compound & symmetry & theory & cell volume per atom [Å^3/atom] & expt. \\
\hline
CaPbSe2 & R-3m & r2SCAN+rVV10 & 27.5 & - \\
KMg2BiSe & Cmcm & r2SCAN+rVV10 & 30.3 & - \\
Rb4PbTiO6 & C2/m, no. 12 & r2SCAN+U & 19.0 & - \\
ordered Hf0.5Ti2.5N2 & C2/m, no. 12 & r²SCAN & 11.8 & - \\
Ca3ErO4 & Pm-3m, no. 221 & r²SCAN & 13.4 & - \\
AgCu2PSe4 & I-4 & r²SCAN & 21.9 & - \\
YMgO & Cmce, no. 64 & r²SCAN & 21.0 & - \\
Na2GeS3 & P21/c & r²SCAN & 23.4 & - \\
Cu3As (tricopper arsenide) & Pmmn, no. 59 & r²SCAN & 12.8 & Cu3As (P-3c1): volume = 13.48 Å³/atom (diffraction) \\
La2Si2O7 (lanthanum disilicate) & C2/m, no. 12 & r²SCAN & 14.7 & La2Si2O7 (P-1): volume = 13.17 Å³/atom (diffraction) \\
Pb2LaMo3O12 & P-1, no. 2 & r2SCAN+U & 14.7 & - \\
TeSe2 & P2/c & r²SCAN & 33.2 & - \\
Ca4Dy2NiAl2O11 & Immm, no. 71 & r²SCAN & 11.5 & - \\
β-molybdenum digermanide & I4/mmm, no. 139 & GGA-PBEsol & 14.8 & MoGe2 (Pnma): volume = 15.65 Å³/atom (diffraction) \\
Ag3CuO4 & C2/c, no. 15 & r2SCAN+U & 12.5 & - \\
CsScP2Se6 & P212121 & r2SCAN+rVV10 & 27.3 & - \\